formula  space group  theory  result  experimental value
Am4OBr6  P63mc  r²SCAN+rVV10 shifted to the HSE06 gap  refractive index n (λ → ∞) 2.25; high-frequency dielectric constant ε∞ 5.06; RI at 589 nm 2.53; optical birefringence (λ → ∞) 0.047; Δn(589 nm) 0.116; direct absorption edge (α = 1 μm⁻¹) 2.31 eV  -
In2O(PO4)  P-1  r²SCAN shifted to the HSE06 gap  refractive index n (λ → ∞) 1.95; high-frequency dielectric constant ε∞ 3.80; RI at 589 nm 2.02; optical birefringence (λ → ∞) 0.190; Δn(589 nm) 0.271; Abbe's number 17  -
Hg7InS6Cl5  P-1  r²SCAN+rVV10 shifted to the HSE06 gap  refractive index n (λ → ∞) 2.33; high-frequency dielectric constant ε∞ 5.41; RI at 589 nm 2.45; optical birefringence (λ → ∞) 0.166; Δn(589 nm) 0.196; direct absorption edge (α = 1 μm⁻¹) 2.97 eV  -
Sr4SbAsI2  P2/m  r²SCAN+rVV10 shifted to the HSE06 gap  refractive index n (λ → ∞) 2.40; high-frequency dielectric constant ε∞ 5.77; RI at 589 nm 2.85; optical birefringence (λ → ∞) 0.027; Δn(589 nm) 0.220; direct absorption edge (α = 1 μm⁻¹) 2.04 eV  -
C8H16N6S2  C2/c  r²SCAN+rVV10 shifted to the HSE06 gap  refractive index n (λ → ∞) 1.76; high-frequency dielectric constant ε∞ 3.10; RI at 589 nm 1.81; optical birefringence (λ → ∞) 0.230; Δn(589 nm) 0.299; Abbe's number 15  -
RbCu2MoBr8  P-1  r²SCAN+U+rVV10 shifted to the HSE06 gap  refractive index n (λ → ∞) 2.15; high-frequency dielectric constant ε∞ 4.62; RI at 589 nm 2.06; optical birefringence (λ → ∞) 0.405; Δn(589 nm) 0.666; direct absorption edge (α = 1 μm⁻¹) 1.36 eV  -
lutetium titanate  C2/m  r²SCAN shifted to the HSE06 gap  refractive index n (λ → ∞) 1.94; high-frequency dielectric constant ε∞ 3.77; RI at 589 nm 1.98; optical birefringence (λ → ∞) 0.029; Δn(589 nm) 0.033; Abbe's number 35  -
C6H5AgN2O2S  P21/c  r²SCAN+rVV10 shifted to the HSE06 gap  refractive index n (λ → ∞) 1.94; high-frequency dielectric constant ε∞ 3.78; RI at 589 nm 2.01; optical birefringence (λ → ∞) 0.348; Δn(589 nm) 0.395; Abbe's number 17  -
C4H4N6O7  P-1  r²SCAN+rVV10 shifted to the HSE06 gap  refractive index n (λ → ∞) 1.71; high-frequency dielectric constant ε∞ 2.92; RI at 589 nm 1.74; optical birefringence (λ → ∞) 0.214; Δn(589 nm) 0.230; Abbe's number 29  -
NaLiSnAs2  C2/m  r²SCAN+rVV10 shifted to the HSE06 gap  refractive index n (λ → ∞) 3.26; high-frequency dielectric constant ε∞ 10.6; RI at 589 nm 3.58; optical birefringence (λ → ∞) 0.698; Δn(589 nm) 0.555; direct absorption edge (α = 1 μm⁻¹) 0.57 eV  -
AlCdAsSe  R3m  r²SCAN+rVV10 shifted to the HSE06 gap  refractive index n (λ → ∞) 2.68; high-frequency dielectric constant ε∞ 7.20; RI at 589 nm 3.00; optical birefringence (λ → ∞) 0.071; Δn(589 nm) 0.044; direct absorption edge (α = 1 μm⁻¹) 2.09 eV  -
HfBa4As4  P42/nmc  r²SCAN+rVV10 shifted to the HSE06 gap  refractive index n (λ → ∞) 2.82; high-frequency dielectric constant ε∞ 7.97; RI at 589 nm 3.49; optical birefringence (λ → ∞) 0.063; Δn(589 nm) 0.115; direct absorption edge (α = 1 μm⁻¹) 1.58 eV  -
rubidium cyanate  Ima2  r²SCAN shifted to the HSE06 gap  refractive index n (λ → ∞) 1.58; high-frequency dielectric constant ε∞ 2.49; RI at 589 nm 1.59; optical birefringence (λ → ∞) 0.175; Δn(589 nm) 0.185; Abbe's number 55  -
Na2LiAcBr6  R3  r²SCAN+rVV10 shifted to the HSE06 gap  refractive index n (λ → ∞) 1.77; high-frequency dielectric constant ε∞ 3.13; RI at 589 nm 1.80; optical birefringence (λ → ∞) 0.006; Δn(589 nm) 0.007; Abbe's number 33  -
C20H14N2O8  P-1  r²SCAN+rVV10 shifted to the HSE06 gap  refractive index n (λ → ∞) 1.89; high-frequency dielectric constant ε∞ 3.58; RI at 589 nm 2.00; optical birefringence (λ → ∞) 0.685; Δn(589 nm) 0.847; direct absorption edge (α = 1 μm⁻¹) 2.30 eV  -
potassium gallium sulfate  C2/m  r²SCAN shifted to the HSE06 gap  refractive index n (λ → ∞) 1.58; high-frequency dielectric constant ε∞ 2.50; RI at 589 nm 1.59; optical birefringence (λ → ∞) 0.023; Δn(589 nm) 0.024; Abbe's number 80  -
RbCs2F3  Immm  r²SCAN shifted to the HSE06 gap  refractive index n (λ → ∞) 1.50; high-frequency dielectric constant ε∞ 2.24; RI at 589 nm 1.51; optical birefringence (λ → ∞) 0.001; Δn(589 nm) 0.001; Abbe's number 79  -
RbBiCr2O8  Pnna  r²SCAN shifted to the HSE06 gap  refractive index n (λ → ∞) 2.14; high-frequency dielectric constant ε∞ 4.58; RI at 589 nm 2.25; optical birefringence (λ → ∞) 0.140; Δn(589 nm) 0.202; Abbe's number 13  -
FeMnMgO4  P4122  r²SCAN+U shifted to the HSE06 gap  refractive index n (λ → ∞) 2.04; high-frequency dielectric constant ε∞ 4.17; RI at 589 nm 2.13; optical birefringence (λ → ∞) 0.181; Δn(589 nm) 0.216; direct absorption edge (α = 1 μm⁻¹) 2.68 eV  -
24R-zinc sulphide  R3m  r²SCAN shifted to the HSE06 gap  refractive index n (λ → ∞) 2.28; high-frequency dielectric constant ε∞ 5.21; RI at 589 nm 2.37; optical birefringence (λ → ∞) 0.005; Δn(589 nm) 0.005; Abbe's number 20  ZnS (F-43m): electronic permittivity = 5.13; ZnS (wurtzite, P63mc): size of the birefringence = 0.02; ZnS (β, cubic, F-43m): refractive index = 2.368 (single crystal, at 589 nm)
BeHCl  Cmc21  r²SCAN+rVV10 shifted to the HSE06 gap  refractive index n (λ → ∞) 1.71; high-frequency dielectric constant ε∞ 2.94; RI at 589 nm 1.74; optical birefringence (λ → ∞) 0.071; Δn(589 nm) 0.073; Abbe's number 50  -
Ca2Rb3Br2Cl5  I4/mmm  r²SCAN+rVV10 shifted to the HSE06 gap  refractive index n (λ → ∞) 1.64; high-frequency dielectric constant ε∞ 2.68; RI at 589 nm 1.66; optical birefringence (λ → ∞) 0.010; Δn(589 nm) 0.011; Abbe's number 42  -
SbSeF  P3m1  r²SCAN+rVV10 shifted to the HSE06 gap  refractive index n (λ → ∞) 2.95; high-frequency dielectric constant ε∞ 8.70; RI at 589 nm 3.28; optical birefringence (λ → ∞) 0.165; Δn(589 nm) 0.290; direct absorption edge (α = 1 μm⁻¹) 1.29 eV  -
Co3Fe(PO4)4  Pm  r²SCAN+U shifted to the HSE06 gap  refractive index n (λ → ∞) 1.97; high-frequency dielectric constant ε∞ 3.87; RI at 589 nm 2.10; optical birefringence (λ → ∞) 0.270; Δn(589 nm) 0.389; Abbe's number 7.1  -